Simulation summary

Formula  Symmetry  observed  Functional  Result
NbYBa2O6  Fm-3m, No. 225  band gap 3.8 eV (powder, diffuse reflectance)  revPBE  calculated band gap 2.84 eV
Lu3AsSe3  R3m, No. 160  -  PET-OMat-S (machine-learned potential)  lowest optical phonon at the zone centre (negative if imaginary) 43.40 cm⁻¹